## Co2Ni2Be3Si3 (P-3m1)
r2SCAN results
average volume per atom: 11 A^3/atom

## Rb2CuBr6 (C2/c)
r²SCAN+rVV10 results
max. atomic moment: 0.49 μ_B
Js: 0.00 T
ferromagnetic stabilization energy relative to the lowest competing magnetic order: -1 meV per magnetic atom

## LaFeIrO6 (P312)
r²SCAN+U results
density: 6.66 g/cm^3
E_hull (compound itself excluded from the hull): 6 meV atom⁻¹

## TlRh2SbO6 (R-3)
r²SCAN+rVV10 results
density: 6.53 g/cm^3
energy of cohesion: 4.54 eV atom⁻¹

## PrLuO3 (Cmcm), gap: HSE06, wavelength: 589, thickness: 500
PBE with independent particles and HSE06's gap, where absorption reaches 1 per μm results
remark: by direct transitions alone, 0.84 eV above the indirect gap
photon energy at which the absorption coefficient reaches 1 μm⁻¹: 4.28 eV

## MoSi2O5(AsO4) (P2_1/c)
r²SCAN+U results
density: 3.65 g/cm^3

## La2Ni3Zn14 (R-3m)
r2SCAN results
formation energy per atom: -0.3 eV atom⁻¹

## Mg2In2Se5 (C2), metal: Mg, role: anode
r²SCAN+rVV10 results
V_avg (vs. Mg, lower cutoff 0.05 V): 0.44 V
magnesium storage capacity with a lower cutoff voltage of 0.05 V: 557 mAh/g
volume change on Mg uptake down to 0.05 V: 35 %

## MnCuP (P4/nmm)
r²SCAN+rVV10 results
density: 6.32 g/cm^3
E_hull (compound itself excluded from the hull): 10 meV atom⁻¹
energy of cohesion: 4.10 eV atom⁻¹
DOS(EF): 0.12 per eV per atom

## CrOF (P2_1/c)
r²SCAN+U results
formation energy per atom: -2.6 eV atom⁻¹

## BaNi2Ge (Pmmn)
r2SCAN results
formation energy per atom: -0.4 eV atom⁻¹

## SiPN (Pm)
HSEsol results
magnetization M: 0.0 Bohr magnetons per atom

## BaAl2Te4 (I422)
r2SCAN results
formation energy per atom: -1.1 eV atom⁻¹

## Mn2FeIr5B2 (P4/mbm)
r2SCAN results
formation energy per atom: -0.4 eV atom⁻¹

## W4Si8N16Se3 (P-1)
HSE06 results
calculated energy gap: 1.9 eV

## CsNbF3 (Pm-3m)
r2SCAN results
average volume per atom: 18 A^3/atom

## ZrNbO3N (P2_1)
r²SCANh results
calculated energy gap: 3.6 eV

## BiCoF6 (P2/c)
r²SCAN+U results
average volume per atom: 13 A^3/atom

## MnUO4 (Imma)
r²SCAN+rVV10 results
average volume per atom: 13 A^3/atom
expt.: volume 13.06 Å³/atom (diffraction)

## H2Cl2O5 (Cm)
r²SCAN+D4 results
formation energy per atom: -0.2 eV atom⁻¹

## KBiSe2 (R-3m)
r²SCAN+rVV10 results
reaction energy for release of solid selenium: 1.08 eV per Se atom
first-stage gravimetric selenium release capacity: 19.4 %

## Ni2OsIr3 (P4/mmm)
r2SCAN results
average volume per atom: 13 A^3/atom

## K2RuSbO6 (R-3)
HSE06 results
magnetization M: 0.0 Bohr magnetons per atom

## Tl7Ni2F11 (Cmmm)
r²SCAN+U results
formation energy per atom: -2.0 eV atom⁻¹

## Mn2TiO6 (P1)
r²SCAN+rVV10 results
density: 4.86 g/cm^3
E_hull (compound itself excluded from the hull): 40 meV atom⁻¹
energy of cohesion: 5.69 eV atom⁻¹

## NdMn4Al8 (I4/mmm)
r2SCAN results
remark: 4f levels left out
calculated energy gap: 0.0 eV

## platinum(II) sulfide (P4_2/mmc)
r2SCAN results
density: 10.10 g/cm^3
E_hull (compound itself excluded from the hull): -124 meV atom⁻¹
energy of cohesion: 4.86 eV atom⁻¹
expt.: density 10.25 g/cm³, cohesive energy 4.83 eV per atom

## YbMgSn (P-62m)
r2SCAN results
density: 6.77 g/cm^3
energy of cohesion: 2.97 eV atom⁻¹
DOS(EF): 0.16 per eV per atom

## Li2NiPtO4 (P2/m)
HSE06 results
calculated minimum vertical gap between the valence and conduction bands: 2.91 eV
density: 7.40 g/cm^3

## Mn2Rh2Ir (I4/mmm)
PBE results
density: 12.54 g/cm^3
E_hull (compound itself excluded from the hull): 8 meV atom⁻¹
energy of cohesion: 5.54 eV atom⁻¹
DOS(EF): 0.70 per eV per atom

## Tl2MoBr4 (P4/mmm)
r²SCAN+U results
average volume per atom: 36 A^3/atom

## CsRuO3 (P-6m2)
r2SCAN results
density: 5.20 g/cm^3
energy of cohesion: 4.50 eV atom⁻¹